At the DFT (PBEsol) level, sodium sulfide (P6_3/mmc) shows a calculated bandgap energy of 1.70 eV.
At the WC level, yellow-phase cesium lead iodide shows a calculated bandgap energy of 2.36 eV.
According to DFT (PBE), TiMoAl6 (P4/mmm) (uniaxially strained by -1% along [001]) has a calculated bandgap energy of 0.00 eV.
According to HSEsol, titanium dioxide (P4_2/mnm) (keeping the GeO2 lattice) has a calculated bandgap energy of 3.43 eV. In the lab, unstrained TiO2 (rutile, P42/mnm) shows a band gap of 3.0 eV.
At the HSE06@PBE level, SnGe5N8 (R-3m) (+2% uniaxial strain along [1-100]) shows a calculated bandgap energy of 2.01 eV.
According to GW (G0W0 from PBEsol), lithium zinc germanate (C2/m) has a calculated bandgap energy of 4.85 eV.
At the HSE06 hybrid DFT level, ordered Ga0.5Al0.5As0.5Sb0.5 (Pmm2) (remark: doubtful: the step to a band edge, which was taken from another method's bands, may not hold here) shows a calculated bandgap energy of 0.76 eV.
According to PBE0@PBE, tin dioxide (P6_3mc) (+3% (0001) biaxial strain) has a calculated bandgap energy of 3.04 eV. In experiments on unstrained SnO2 (P42/mnm), the band gap is 3.6 eV (300 K, optical).
According to r2SCAN meta-GGA, Cd3Y2Pb3 (P-6m2) has a calculated bandgap energy of 0.00 eV.
At the vdW-DF level, Sn3Hf3P5N3 (P-6) (keeping the Sn3Ge3P5N3 lattice) shows a calculated bandgap energy of 0.00 eV.
At the PW91 level, ordered Si1.5Ge0.5C (Cc) (-2.4% (001) biaxial strain) (remark: doubtful: the gap is so narrow that the bands may be crossed or inverted) shows a calculated bandgap energy of 0.11 eV.
At the HSE06@PBE level, PbHgSe2 (R3m) (on the lattice of PbHgTe2) shows a calculated bandgap energy of 0.41 eV.
According to r²SCAN0, ordered Al0.5Ga0.5As (Pmn2_1) has a calculated bandgap energy of 2.75 eV.
At the PBE+D3(BJ) level, MgLu2S4 thiospinel (+1.2% (001) biaxial strain) shows a calculated bandgap energy of 1.70 eV.
According to AM05, CdHgTe2 (Pmc21) (+3.6% uniaxial strain along [100], other dimensions held) has a calculated bandgap energy of 0.00 eV.
According to DFT (PBE), LuInGaAlO6 (Cm) (uniaxially strained by +1.2% along [010]) has a calculated bandgap energy of 2.23 eV.
According to r2SCAN meta-GGA, calcium carbide-II (C2/c) has a calculated bandgap energy of 2.32 eV.
According to PBE+D3(BJ), ordered Hf0.6Zr0.4Se1.2Te0.8 (P3m1) has a calculated bandgap energy of 0.00 eV.
At the r2SCAN meta-GGA level, ordered MgS0.25Se0.75 (Cc) shows a calculated bandgap energy of 3.44 eV.
According to HSEsol, ZrTiS4 (P-3m1) (remark: doubtful: the step to a band edge, which was taken from another method's bands, may not hold here) has a calculated bandgap energy of 0.75 eV.
According to DFT (PBEsol), VMoN2 (P6_3/mmc) (+1.6% (0001) biaxial strain) has a calculated bandgap energy of 0.00 eV.
At the MS2 level, Ti3Mo3C2N4 (P3m1) shows a calculated bandgap energy of 0.00 eV.
At the rSCAN level, H4CuO2Cl2 (C2/m) (remark: not the ground state) shows a calculated bandgap energy of 0.88 eV.
At the HSE06 hybrid DFT level, Sc5InN6 (P2/m) (+0.8% (001) biaxial strain) shows a calculated bandgap energy of 1.53 eV.
At the rev-vdW-DF2 level, gallium phosphide (P-6m2) shows a calculated bandgap energy of 0.42 eV. When GaP (zincblende, F-43m) is measured, the band gap is 2.27 eV (300 K).
According to HSE06@PBE, ordered W0.5Mo0.5O3 (P2_1) has a calculated bandgap energy of 3.05 eV.
According to HSE03, Mg2CrMoO8 (Amm2) has a calculated bandgap energy of 3.57 eV.
According to DFT (PBEsol), Os4CdB4Pb (Cmmm) has a calculated bandgap energy of 0.00 eV.
According to DFT (PBEsol), CdZn2S2Se (P3m1) (+2.4% biaxial strain in the (0001) plane) has a calculated bandgap energy of 0.71 eV.
According to HSE06 hybrid DFT, Zr3Si3N8 (P-6) (keeping the Ge3Si3N8 lattice) has a calculated bandgap energy of 2.02 eV.
According to mBJ, HfTi3O8 (C222) has a calculated bandgap energy of 3.29 eV.
At the revPBE level, CdSbInS4 (I-4) (keeping the CdSbGaS4 lattice) shows a calculated bandgap energy of 0.47 eV.